[MACE-MPA-0+D3(BJ) (machine-learned potential)] ScCsS2 (P63/mmc, #194), -4.5% uniaxial strain along [1-100]: average volume per atom = 25 Å3/atom
[HSE12s] AlCu2Sr2 (Immm, #71): calculated VBM–CBM gap = 0.0 eV
[r2SCAN-L] HfTi3P4 (Pm-3m), on the lattice of HfZr3P4: calculated VBM–CBM gap = 0.0 eV
[DFT-PBEsol] half-Heusler BiRhZr, -1% biaxial strain in the (001) plane: strain energy = 3.069 meV/atom, mean in-plane stress σ∥ (positive = tensile) = -2.311 GPa
[DFT-r2SCAN] AlGa4In2N7 (Imm2, #44): ρ_calc = 6.097 g/cm³, mean nearest-neighbor separation = 1.986 Å, cell length a = 3.257 Å, unit-cell edge length b = 3.258 Å, lattice parameter c = 32.52 Å, average nearest-neighbor distance at the 4-coordinate N site = 2.004 Å
[DFT (LDA)] L12 FeNi3, -3% uniaxial strain along [110]: average volume per atom = 10 Å3/atom; vs observed: unstrained FeNi3 (Pm-3m): volume 11.14 Å³/atom (diffraction)
[DFT-PBEsol] Nb4N4SO3 (P1, #1): formation energy per atom = -1.5 eV/atom
[DFT-PBEsol] Cs2CoS2F (P-3m1), +1.5% uniaxial strain along [0001]: average volume per atom = 21 Å3/atom